Simulation summary

PBEsol predicts that BAlAsN (space group P3m1) has a mass density of 4.257 g/cm3, a mean NN distance of 1.792 Å, a unit-cell parameter a of 3.245 Å, a lattice parameter c of 5.422 Å and a mean N-site bond distance (CN = 4) of 1.853 Å. rigid-ion Morse (force field) predicts that rutile-type zirconium(IV) oxide (remark: without LO-TO splitting) has a top zone-centre optical mode of 929 1/cm. In experiments on ZrO2 (monoclinic, P21/c), the highest zone-centre phonon is 753 cm⁻¹ (powder, Raman spectroscopy). r²SCAN+D3(BJ) gives MgLiBi (space group F-43m) a bulk modulus B_0 of 39 GPa. PET-OMat-S (machine-learned potential) predicts that Cr4VN5 (chromium vanadium nitride) (space group R-3m, no. 166) has a Voigt–Reuss–Hill shear modulus of 122.8 GPa, a VRH Young's modulus of 312.7 GPa, an elastic constant C11 of 393.6 GPa, an elastic constant C12 of 137.6 GPa, an elastic constant C13 of 166.3 GPa and an elastic constant C33 of 343.3 GPa. PBE gives a 2D form of BrC2IY2 (uniaxially strained in-plane by +1.5%, normal to a shortest lattice vector) an in-plane strain perpendicular to the loading direction of -0.121 %. PBEsol predicts that In3GaAl3P7 (indium gallium aluminum phosphide) (space group R3m, no. 160) has a volume per atom of 22.5 Å³ per atom. PBEsol gives intermetallic MgIr2Sn (space group Fm-3m, no. 225) a calculated band-gap energy of 0.00 eV. PBEsol predicts that HfZr2O6 (hafnium zirconium oxide) (space group Immm, no. 71) (P = 8 GPa) has a distance from oxygen to the furthest atom in its first coordination sphere of 2.174 Å and a dilatation ΔV/V of -2.850 %. LDA predicts that manganous sulfide (space group P6_3/mmc, no. 194) (P = 10 GPa) (remark: doubtful) has a DOS within ~0.2 eV of E_F of 0.307 states/eV per atom. PBEsol gives a sheet of Ti2Cl3Br3 a unit-cell parameter a of 6.032 Å, a length of lattice vector b of 10.63 Å, a mean NN distance of 2.433 Å, a vertical distance between the top and bottom atoms of 3.056 Å, a min. Ti–1NN distance of 2.362 Å and a distance from titanium to the furthest atom in its first coordination sphere of 2.581 Å. PBEsol gives a 2D form of cadmium monoxide (remark: without LO-TO splitting) a top zone-centre optical mode of 375 1/cm. PW91 predicts that intermetallic TiTaNi3Al3 (space group R3m, no. 160) has a DOS within ~0.2 eV of E_F of 0.322 states/eV per atom. MACE-MPA-0+D3(BJ) (machine-learned potential) gives c-boron nitride (ε_[110] = -2.4%, uniaxial) a volume per atom of 5.8 Å³ per atom. Measurements on unstrained BN (F-43m) find a volume of 5.91 Å³/atom (diffraction). PBE+D3(BJ) predicts that alpha-aluminium trifluoride (space group R-3c, no. 167) has a mean electronic dielectric constant ε_∞ of 1.953, a long-wavelength refractive index n_∞ averaged over polarisation directions of 1.398 and a birefringence (n_e − n_o) of 0.004. Experiment gives it a refractive index of 1.376. HSE06@PBE gives GaAlAs2 (space group P3m1) (+3.6% biaxial strain in the (0001) plane, other dimensions held) a calculated minimum direct band gap of 1.195 eV. r2SCAN predicts that Cu2CdTiS4 (copper cadmium titanium sulfide) (space group I-42m, no. 121) (remark: without LO-TO splitting) has a top zone-centre optical mode of 411 1/cm. AM05 gives CrVO4 (space group Pmn21) a DOS within ~0.4 eV of E_F of 0.476 states/eV per atom and a highest spin moment of any atom of 2.098 μ_B. Measurements on CrVO4 (CrVO4 type, Cmcm) find an ordered moment of 2.1 μB (for Cr, neutron diffraction). PBE predicts that LiMg6InO8 (lithium magnesium indium oxide) (space group P4/mmm, no. 123) ((110) biaxial strain, ε = +1.5%) has an energy relative to the unstrained structure of 4.138 meV per atom and a mean biaxial stress (tension positive) of 4.598 GPa. MS2 predicts that AsIn2P (space group R3m, no. 160) has a calculated minimum direct band gap of 0.408 eV. PBEsol+D3(BJ) predicts that GeSe6SiSn (space group P2, no. 3) ((100) biaxial strain, ε = -0.8%) (remark: doubtful: the gap is so narrow that the bands may be inverted) has a CBM effective mass of 0.08 m_e. GW (G0W0 from LDA) predicts that α-CsCl (space group Pm-3m) (at 2 GPa) has a calculated band-gap energy of 7.74 eV. In the lab, CsCl (Pm-3m) at ambient pressure shows a band gap of 8.1 eV. r2SCAN predicts that AlAsInSb (space group Pm, no. 6) has a lowest zone-center optical phonon frequency (negative if imaginary) of 45.40 1/cm. PBE predicts that HfZrCrN3 (hafnium zirconium chromium nitride) (space group I4mm, no. 107) (remark: doubtful: it includes the strain energy of another functional's geometry) has a heat of formation of -1.30 eV atom⁻¹. PBE+D3(BJ) gives cadmium dichloride (space group R-3m, no. 166) ((0001) biaxial strain, ε = +2%) a volume per atom of 25.6 Å³ per atom. Measurements on unstrained CdCl2 (R-3m) find a volume of 24.94 Å³/atom (diffraction).